{"formula": "AsRhV", "sg": "#62", "xc": "GGA-PBEsol", "cell length a [Å]": 6.042, "unit-cell parameter b [Å]": 3.856, "lattice parameter c [Å]": 7.211, "theoretical density [g/cm³]": 9.044, "mean nearest-neighbour distance [Å]": 2.413, "shortest interatomic distance [Å]": 2.370}
{"formula": "palmierite-type Ba₃Nb₂O₈", "case": "tantalum atom occupying a niobium lattice site, 1 in 4", "xc": "r²SCAN", "cell length a [Å]": 6.065, "lattice parameter c [Å]": 21.36, "mean distance between the dopant and its 4 nearest neighbours [Å]": 1.850, "change in cell volume per atom [%]": 0.114}
{"formula": "La3NbO7", "sg": "Pnma", "case": "Eu substituting for La (6-fold site), 1 in 12", "xc": "GGA-PBEsol", "cell length a [Å]": 7.678, "unit-cell parameter b [Å]": 11.05, "lattice parameter c [Å]": 7.635, "mean distance between the dopant and its 6 nearest neighbours [Å]": 2.368, "change in cell volume per atom [%]": -0.483}
{"formula": "AlCe₃CoS₇", "sg": "#173", "xc": "GGA-PBEsol", "cell length a [Å]": 9.482, "lattice parameter c [Å]": 6.193}
{"formula": "Cd7Se3Te4", "sg": "R3m", "case": "Br substituting for Te (site 1 of 4), 1 in 12", "xc": "r²SCAN", "cell length a [Å]": 4.519, "lattice parameter c [Å]": 77.39, "mean distance between the dopant and its 4 nearest neighbours [Å]": 2.939, "change in cell volume per atom [%]": 0.580}
{"formula": "CrHf₂Mo₃", "sg": "#166", "case": "iron atom occupying a chromium lattice site, 1 in 4", "xc": "r²SCAN", "remark": "doubtful", "cell length a [Å]": 5.274, "lattice parameter c [Å]": 12.81, "mean distance between the dopant and its 6 nearest neighbours [Å]": 2.625, "change in cell volume per atom [%]": 0.344}
{"formula": "In₂S₃", "sg": "#1", "xc": "rVV10", "cell length a [Å]": 3.856, "unit-cell parameter b [Å]": 3.918, "lattice parameter c [Å]": 9.236}
{"formula": "chalcopyrite AgGaSe2", "sg": "I-42d", "case": "Ru substituting for Ga, 1 in 10", "xc": "r²SCAN", "cell length a [Å]": 6.010, "lattice parameter c [Å]": 10.99, "mean distance between the dopant and its 4 nearest neighbours [Å]": 2.389, "change in cell volume per atom [%]": -0.273}
{"formula": "Al₆CoCu₂Ni₃", "sg": "#99", "xc": "GGA-PBEsol", "cell length a [Å]": 2.883, "lattice parameter c [Å]": 17.35}
{"formula": "BNi₃", "sg": "#1", "case": "copper atom occupying a nickel lattice site (next to 3 B and 10 Ni), 1 in 24", "xc": "GGA-PBEsol", "cell length a [Å]": 4.136, "unit-cell parameter b [Å]": 6.250, "lattice parameter c [Å]": 6.263, "mean distance between the dopant and its 13 nearest neighbours [Å]": 2.409, "change in cell volume per atom [%]": 0.314}
{"formula": "GeHf₂", "sg": "#140", "xc": "r²SCAN", "cell length a [Å]": 6.596, "lattice parameter c [Å]": 5.294, "theoretical density [g/cm³]": 12.39, "mean nearest-neighbour distance [Å]": 2.764, "shortest interatomic distance [Å]": 2.647, "measured": "a = 6.595 Å (polycrystal, powder X-ray diffraction)"}
{"formula": "AlAsB₅P₅", "sg": "#6", "xc": "r²SCAN", "cell length a [Å]": 5.835, "unit-cell parameter b [Å]": 3.320, "lattice parameter c [Å]": 8.259}
{"formula": "C₅NbSi₂Ti₂", "sg": "#156", "case": "boron atom occupying a carbon lattice site (next to 3 Si and 1 Ti), 1 in 15", "xc": "r²SCAN", "cell length a [Å]": 3.274, "lattice parameter c [Å]": 13.35, "mean distance between the dopant and its 4 nearest neighbours [Å]": 2.046, "change in cell volume per atom [%]": 1.269}
{"formula": "FeRuSi", "sg": "#63", "case": "cobalt atom occupying an iron lattice site, 12.5% Co", "xc": "GGA-PBEsol", "cell length a [Å]": 3.793, "unit-cell parameter b [Å]": 8.150, "lattice parameter c [Å]": 4.648, "mean distance between the dopant and its 12 nearest neighbours [Å]": 2.555, "change in cell volume per atom [%]": -0.188}
{"formula": "Sn2SiGe3", "sg": "P1", "case": "P substituting for Ge (site 3 of 6), 1 in 12", "xc": "r²SCAN", "cell length a [Å]": 4.204, "unit-cell parameter b [Å]": 7.288, "lattice parameter c [Å]": 11.05, "mean distance between the dopant and its 4 nearest neighbours [Å]": 2.503, "change in cell volume per atom [%]": 0.056}
{"formula": "Mg2Y3Al", "sg": "P-3m1", "case": "Au substituting for Mg, 1 in 12", "xc": "r²SCAN", "cell length a [Å]": 5.259, "lattice parameter c [Å]": 6.450, "mean distance between the dopant and its 14 nearest neighbours [Å]": 3.426, "change in cell volume per atom [%]": -0.998}